Computed values

We ran HSE06@PBE on HfO2 (P42/nmc) and found that its theoretical band gap Eg is 6.36 eV. As measured, HfO2 (phase not stated) has a band gap of 5.6 eV (approximate, gate dielectric).

We ran DFT-PBEsol on the (010) face of marcasite-type ruthenium diantimonide (16.7 Å thick layer) and found that its theoretical band gap Eg is 0.00 eV. In the lab, bulk RuSb2 (orthorhombic marcasite-type, Pnnm) shows a band gap of 0.29 eV (single crystal, electrical resistivity).

When the (110) face of rock-salt yttrium nitride (Fm-3m, cubic) (3.4 Å thick layer) is calculated with DFT (LDA), the theoretical band gap Eg is 0.85 eV. Experiment gives bulk YN (Fm-3m) a band gap of 1.5 eV.

When a 2D form of MoTeSe is calculated with HSE06@PBE, the theoretical band gap Eg is 1.57 eV.

When the (110) surface of KNaSe (F-43m) (12.9 Å film) is calculated with PBE+D3(BJ), the theoretical band gap Eg is 1.95 eV.

We ran DFT-PBEsol on the (010) surface of In2GaSb2As (Imm2) (13.3 Å film) and found that its theoretical band gap Eg is 0.00 eV.

When a 2D form of BiAlS3 (P3m1, trigonal) (3-layer slab) is calculated with HSEsol (remark: doubtful: the step to a band edge, which was taken from another method's bands, may not hold here), the theoretical band gap Eg is 0.00 eV.

When the (010) face of ZrSn2 (Fddd, orthorhombic) (12.1 Å thick layer) is calculated with DFT (LDA), the theoretical band gap Eg is 0.00 eV.